Computed values

According to PBEsol, a (001)-oriented surface of Na2Be2O3 (sodium beryllium oxide) in No. 14 (4.9 Å film) has a surface energy of 0.8 J/m^2.
According to WC, ordered Sn0.5Ge0.5O2 in No. 65 has a heat of formation of -1.6 eV/atom.
At the PBE level, a (010)-oriented surface of CaTi2O5 (calcium titanium oxide) in No. 59 (17.6 Å film) shows a surface energy of 0.6 J/m^2.
According to LDA, a (010)-oriented surface of ordered Mg0.25Cd0.75O in No. 8 (5.3 Å film) has an E_vac − E_VBM of 6.0 eV.
According to PBE, a (100)-oriented surface of beta-manganese(IV) oxide (6.7 Å film) (remark: not the ground state) has an E_vac − EF of 6.8 eV. In experiments on MnO2 (β, P42/mnm), the work function is 5.38 eV (pyrolytic, high vacuum after heat treatment).
At the r2SCAN level, a thin film exposing the (001) face of Ag-Cu-Sn compound AgCuSn (about 13 Å thick, with Pd for the outermost Sn) (remark: doubtful) shows an electronic density of states near the Fermi level (within about 0.2 eV) of 0.258 states/eV per atom.
At the PBEsol level, a (010)-oriented surface of FeNiGe2 (iron nickel germanide) in No. 31 (10.9 Å film) (remark: doubtful) shows a surface energy of 2.6 J/m^2.
At the LDA level, an isolated sheet of ordered W0.5Mo0.5Se2 in No. 12 (2 layers) shows a calculated energy band gap of 1.2 eV. Experimentally, W0.5Mo0.5Se2 (monolayer, P63/mmc) has an optical gap of 1.57 eV (monolayer, 300 K, photoluminescence).
According to GFN1-xTB (tight binding), Al2Ga4P5As in No. 8 has an incompressibility of 66 GPa.
According to PBEsol, the Au-Cu-Sn compound Au3CuSn4 in No. 12 has a volume of 21 Å3/atom.
According to PBE+rVV10L, an isolated sheet of HgSiCSe in No. 160 (1 layer) has an electronic density of states near the Fermi level (within about 0.2 eV) of 0.425 states/eV per atom.
According to PBEsol, Vac_Si^{0} (site 6 of 8) in ordered Hf0.375Zr0.125Ti0.5Si in No. 6 (32-atom cell, from the pure elements) has a defect formation energy of 2.8 eV.
According to PBE, a (11-20)-oriented surface of SnGe2SeTe2 in No. 156 (6.3 Å film) (remark: doubtful: it includes the strain energy of another functional's geometry) has a surface energy of 0.3 J/m^2.
According to PBE, a (10-10)-oriented surface of Ta2NbC3 (tantalum niobium carbide) in No. 164 (11.0 Å film) has a calculated energy band gap of 0.0 eV.
At the r2SCAN level, the (010) surface of KSb2 in C2/m (6.3 Å film) shows a conduction band minimum below the vacuum level of 2.3 eV.
At the MS2 level, Si2GeC in P-4m2 (remark: doubtful: the cell and its end members may not have kept one structure) shows an E_mix (ref. SiGe and SiC, both F-43m) of 450.7 meV per atom.